Task: estimate the PET-OMAD-S (machine-learned potential) result for Ti3NbN4 (Cmmm, no. 65).
Answer: E_f -1.77 eV/atom

Q: What does PBEsol give for ordered In0.75Ga0.25P (P-43m, no. 215) (remark: doubtful: it includes the strain energy of another functional's geometry)?
A: The E_f is -0.23 eV/atom.

Q: What does r2SCAN give for ordered In0.5Ga0.5Sb0.5As0.5 (R3m, no. 160)?
A: The E_f is -0.22 eV/atom.

Task: estimate the LAK result for WReS2Te2 (P3m1, no. 156) (remark: doubtful: it includes the strain energy of another functional's geometry).
Answer: E_f -0.13 eV/atom

Task: estimate the SCAN result for PbCd4S5 (I4/mmm, no. 139) (remark: doubtful: it includes the strain energy of another functional's geometry).
Answer: E_f -0.63 eV/atom

Task: estimate the rev-vdW-DF2 result for B2NAs (P-3m1, no. 164).
Answer: E_f 1.25 eV/atom

Q: What does PBEsol+D3 give for Al3AsSb2 (P3m1, no. 156)?
A: The E_f is -0.18 eV/atom.

Task: estimate the PBE result for RbAlH4 (I-4m2, no. 119).
Answer: E_f -0.16 eV/atom

Task: estimate the PBEsol result for ordered Zr0.5Ti0.5O2 (Cmmm, no. 65).
Answer: E_f -3.28 eV/atom
Measurements on ZrTiO4 (Pbcn) find a formation enthalpy of -2024.1 kJ/mol (298 K).

Q: What does r2SCAN give for HfZr5N6 (Cm, no. 8) (remark: doubtful: it includes the strain energy of another functional's geometry)?
A: The E_f is -1.95 eV/atom.

Q: What does r2SCAN+rVV10 give for Co2FeAl (Fm-3m, no. 225) (remark: doubtful: it includes the strain energy of another functional's geometry)?
A: The E_f is -0.42 eV/atom.
Experimentally, Co2FeAl (alloy, Pm-3m) has a formation enthalpy of -90 kJ/mol (298 K, high-temperature direct synthesis calorimetry).

Task: estimate the PBE result for Si3C5 (P-43m, no. 215).
Answer: E_f 0.15 eV/atom

Task: estimate the SevenNet-0 (machine-learned potential) result for Mg2TiSiO6 (R3, no. 146).
Answer: E_f -2.83 eV/atom

Q: What does r2SCAN give for HfZrN2 (P4/mmm) (remark: doubtful: it includes the strain energy of another functional's geometry)?
A: The E_f is -1.98 eV/atom.

Task: estimate the PET-OMat-S (machine-learned potential) result for RuCoNiSi6 (P3m1, no. 156).
Answer: E_f -0.37 eV/atom

Task: estimate the PBE+U result for Rb2V5O13 (I4mm, no. 107).
Answer: E_f -2.40 eV/atom

Task: estimate the r2SCAN result for Al4AsN3 (Cm, no. 8).
Answer: E_f -1.02 eV/atom

Task: estimate the PBE result for ZrTiSi4 (C2/m) (remark: doubtful: it includes the strain energy of another functional's geometry).
Answer: E_f -0.58 eV/atom

Q: What does PBEsol give for ordered Hf0.4Ti0.6N (Immm, no. 71)?
A: The E_f is -1.94 eV/atom.

Task: estimate the MACE-MPA-0 (machine-learned potential) result for ordered ZnS0.6Se0.4 (R3m, no. 160).
Answer: E_f -0.77 eV/atom

Q: What does PBE give for Hf2Nb5N7 (C2/m)?
A: The E_f is -1.18 eV/atom.

Q: What does PBE+D3(BJ) give for Bi2SbSe3 (P3m1, no. 156)?
A: The E_f is -0.30 eV/atom.

Q: What does PBEsol give for W3Mo3Co7 (R3m, no. 160) (remark: doubtful: it includes the strain energy of another functional's geometry)?
A: The E_f is -0.07 eV/atom.

Q: What does vdW-DF-cx give for KTlAl2Cl8 (Cmmm)?
A: The E_f is -1.83 eV/atom.